With SCAN, we obtain for Cs2SnBr4Cl2 in I4/mmm a mean electron effective mass of 0.47 electron masses.

Calculations on MgZn2SSe2 in I-4m2 with LAK yield a calculated smallest direct gap of 3.022 eV.

Calculations on sphalerite ZnSe (biaxially strained by +2.25% in the (001) plane, cell otherwise fixed) with PET-MAD-S 1.6 (machine-learned potential) yield an energy relative to the unstrained cell of 9.217 meV/atom and a mean in-plane stress, positive in tension of 2.740 GPa.

Calculations on K in Im-3m with DFT (LDA) yield a volume of 58.5 Å³ per atom. As measured, it has a volume of 72.23 Å³/atom (78 K, diffraction).

Calculations on C15 ZrMo2 with PBE+rVV10L yield a volume of 18.2 Å³ per atom. In the lab, it shows a volume of 18.15 Å³/atom (diffraction).

With DFT-PBEsol, we obtain for TiNbN2 in P-3m1 a density of states within about 0.2 eV of the Fermi level of 0.377 states/eV per atom, a shear modulus (Hill average) of 166.4 GPa, a Young's modulus (Hill average) of 424.6 GPa, an elastic constant C11 of 586.1 GPa, an elastic constant C12 of 193.7 GPa and an elastic constant C13 of 159.6 GPa.

Calculations on AlB2-type VB2 in P6/mmm (+0.75% uniaxial strain along [11-20]) with DFT-PBEsol yield a calculated band gap of 0.00 eV. When unstrained VB2 (P6/mmm) is measured, the band gap is 0 eV (a metal, no gap).

Calculations on CdGeN2 in R-3m with DFT-PBEsol yield a mean electron effective mass of 0.11 electron masses.

Calculations on B2 YIr in Pm-3m with PET-OMAD-S (machine-learned potential) yield a volume of 19.4 Å³ per atom. When it is measured, the volume is 19.65 Å³/atom (diffraction).

Calculations on NbCu2Ir in P4/mmm (on the lattice of NbRu2Ir) with DFT-PBEsol yield a mean distance to the nearest neighbour of 2.728 Å and a mean distance from the Cu site to its 12 nearest neighbours of 2.730 Å.

With DFT-PBE, we obtain for L1₁-ordered PtCu ((0001) biaxial strain, ε = +3%) a volume of 14.5 Å³ per atom.

Calculations on K2IF in P4/mmm with PBE+D3(BJ) yield a calculated band gap of 4.18 eV.